DFT results

We ran r²SCAN on Sc8Se (#189) and found that its lattice parameter a is 8.314 Å and its unit-cell edge length c is 3.511 Å. We ran HSE06 on ZnNiPt2(100) (#139) (d_slab = 3.9 Å) and found that its magnetic moment per atom is 0.36 μ_B/atom. When a neutral missing silver atom (v_Ag) (12-fold site) in Zn4Ag8Sc (#12) (26-atom supercell, referenced to the pure elements) is calculated with SevenNet-0 (machine-learned potential), the formation energy E_f is 0.60 eV. As measured, bulk Nb2FeO6 (columbite, Pbcn) has a band gap of 2.08 eV (Fe2+ to Nb5+ charge transfer). When Nb2FeO6(010) (#12) (d_slab = 3.7 Å) is calculated with HSE06, the computed E_gap is 2.50 eV. When GeAs2Te4 (#166) is calculated with TASK, the electron effective mass is 0.06 mₑ. When WMoRh2O10 (#25) is calculated with r²SCAN, the computed E_gap is 0.00 eV. We ran r²SCAN on face-centered cubic Au(10-10) (d_slab = 11.1 Å) (remark: doubtful) and found that its N(E) within ~0.2 eV of EF is 0.268 states/eV per atom. When ZrKF5(001) (#71) (d_slab = 4.6 Å) is calculated with LDA, the VBM depth below vacuum is 8.93 eV. When Ir3Nb2Mg (#123) is calculated with rVV10 (remark: doubtful: it includes the strain energy of another functional's geometry), the formation energy from the elements is -0.47 eV/atom. When AgNiCaGe (#129) is calculated with PET-OMat-S (machine-learned potential), the minimum optical phonon frequency ω_min at the Γ point (imaginary modes negative) is 30.06 cm^-1. When Al3Ag4 (#160) is calculated with r²SCAN-L (remark: doubtful), the N(E) within ~0.4 eV of EF is 0.259 states/eV per atom. When In2NiPd9 (#123) is calculated with r²SCAN (remark: doubtful), the near-EF spin polarization is -24.79 % and the maximum atom-resolved spin moment is 0.995 μB. We ran LDA on Al4CuNi2(11-20) (#166) (d_slab = 10.1 Å) and found that its N(E) within ~0.2 eV of EF is 0.365 states/eV per atom. We ran r²SCAN on Ga2Pd8Ge(010) (#71) (d_slab = 10.5 Å) and found that its computed E_gap is 0.00 eV. We ran HSE06+D3 on a sheet of PtS2Cl2 (#12) (thickness 1 layer) and found that its computed E_gap is 1.39 eV. We ran PET-OMAD-S (machine-learned potential) on Pb2SnP2Se6 (#143) and found that its cell volume per atom is 27.3 Å³ per atom. We ran optPBE-vdW on Al substituting for Fe (next to 4 Co and 4 Fe) in Fe7Co2 (P-3m1) (1 in 28) (remark: doubtful: it includes the strain energy of another functional's geometry) and found that its substitution energy is -0.97 eV. When the (010) surface of InAu2SnBi (C2/m) (4.4 Å film) is calculated with HSE06, the computed E_gap is 0.00 eV. We ran HISS on a neutral nitrogen self-interstitial (N_i) in GaSc5Y2N8 (#21) (32-atom simulation cell) and found that its computed energy of the lowest unoccupied state relative to the highest occupied state is 1.632 eV and its net μ_spin per cell is 1 μB. When TiHfS4 (#2) is calculated with HSE06+D3, the cell volume per atom is 21.0 Å³ per atom. Experimentally, USi2 (P6/mmm) has a volume of 20.08 Å³/atom (diffraction). We ran PBEsol on β-USi2 (#191) and found that its cell volume per atom is 17.3 Å³ per atom. When CdZn2MgO4 (#47) is calculated with PBEsol, the average distance between Zn and its 6 nearest neighbours is 2.194 Å. We ran HSE06 on aluminum at the arsenic position (Al_As) in GaNi7As2 (#139) (on 1 of 10 sublattice sites) and found that its N(E) within ~0.4 eV of EF is 0.283 states/eV per atom. When neutral antisite aluminum on the copper sublattice (Al_Cu) in Al2CuTi3 (#10) (24-atom supercell, referenced to the pure elements) is calculated with PBEsol, the formation energy E_f is -0.68 eV.